First-principles data

Ti5Mo4 (P-3m1), +2.4% biaxial strain in the (10-10) plane, other dimensions held; r2SCAN; ⟨dNN⟩: 2.566 Å; shortest bond length from Ti to its first coordination sphere: 2.550 Å; maximum distance from Ti to its first-shell neighbors: 3.324 Å
monoclinic Zr4PtSi4 (C2/m); AM05; electronic DOS in a window of about ±0.2 eV centered on the Fermi energy: 0.526 states/eV per atom
trigonal SnPt3S4Se4 (P3m1), at 2 GPa; SCAN+rVV10; electronic DOS in a window of about ±0.4 eV centered on the Fermi energy: 0.107 states/eV per atom
PbMg2Se2Te (Immm), +1.5% uniaxial strain along [001]; GLLB-SC; average electron effective mass: 0.36 m₀
Ag2HgSiSTe3 (Cm); r2SCAN (remark: without LO-TO splitting); highest optical phonon frequency at Γ: 521 cm⁻¹
scheelite-type BaMoO4, uniaxial strain ∥ [100]: +3%; PBEsol (remark: doubtful); average electron effective mass: 2.32 m₀
CoAg6Al (P4/mmm), on the lattice of CoPt6Al; r2SCAN; computed VBM–CBM gap: 0.00 eV
tetragonal B2PAs (I-42d); PET-MAD-S 1.6 (machine-learned potential); ΔEf: -0.29 eV per atom
hexagonal HfPdAs (P-62m); HSE06; computed VBM–CBM gap: 0.00 eV
orthorhombic MoPtTi (Cmmm); SevenNet-l3i5 (machine-learned potential) (remark: doubtful: it relaxed to a cell whose proportions differ from the given one's by over 8%); VRH shear modulus G: 50.20 GPa; aggregate Young's modulus Y (VRH): 139.5 GPa; Poisson's ratio (Hill): 0.389; polycrystalline longitudinal elastic wave velocity vl: 4.814 km s⁻¹; polycrystalline transverse sound velocity: 2.051 km s⁻¹; θD from elastic constants: 275.6 K
monoclinic CdAl4SbAs3Se (Pm), +2.25% biaxial strain parallel to (100); PBE0-1/3; computed VBM–CBM gap: 2.59 eV
hexagonal GaBN2 (P-6m2), at 4 GPa; LDA; mean atomic volume: 11.0 Å³ per atom
alpha-PbO2-type GeO2 (Pbcn), -3% biaxial strain in the (010) plane; PBEsol; elastic strain energy: 24.85 meV/atom; mean in-plane stress σ∥ (positive = tensile): -14.25 GPa
orthorhombic Au2GaGe2 (Cmc2_1); HSE06; electronic DOS in a window of about ±0.2 eV centered on the Fermi energy: 0.207 states/eV per atom
CrVZrN3 (P3m1); LDA; bulk modulus K: 300 GPa
tetragonal BiPO4 (I4_1/amd); PBEsol; mean atomic volume: 13.0 Å³ per atom [experimental value: BiPO4 (P21/m): volume 13.44 Å³/atom (diffraction)]
Ag2CuAl5 (Cmmm), -2.25% biaxial strain in the (010) plane; r2SCAN; mean atomic volume: 15.2 Å³ per atom
rhombohedral KLiHgAs (R3m); MACE-MPA-0 (machine-learned potential); bulk modulus K: 20 GPa
SrPd2Si2 (P4/nmm); r2SCAN; lattice parameter a: 4.286 Å; cell length c: 10.08 Å; crystallographic density Dx: 6.393 g/cc; ⟨dNN⟩: 2.635 Å; shortest bond length from Sr to its first coordination sphere: 3.275 Å; maximum distance from Sr to its first-shell neighbors: 3.792 Å
trigonal Ni2Cu4Al9 (P-3m1), at 15 GPa; r2SCAN; electronic DOS in a window of about ±0.4 eV centered on the Fermi energy: 0.197 states/eV per atom
tetragonal Fr2NiH4 (I4/mmm); HSE06; bulk modulus K: 12 GPa
monoclinic LiS8 (Cm), at 3 GPa; PBEsol; mean atomic volume: 18.7 Å³ per atom
AgCuIn2S4 (I-42m), +2.25% shear strain between [001] and [110]; HSE06; onset of the high-absorption region (α ≥ 10/μm): 2.939 eV; optical reflectance for 589 nm light: 19.30 %; RI at 589 nm: 2.548; imaginary refractive index (589 nm): 0.199; RI at 193 nm: 2.449; imaginary refractive index (193 nm): 1.276
trigonal TaSn3Se8 (P-3m1); HSE06 (remark: doubtful: it includes the strain energy of another functional's geometry); ΔEf: -0.46 eV per atom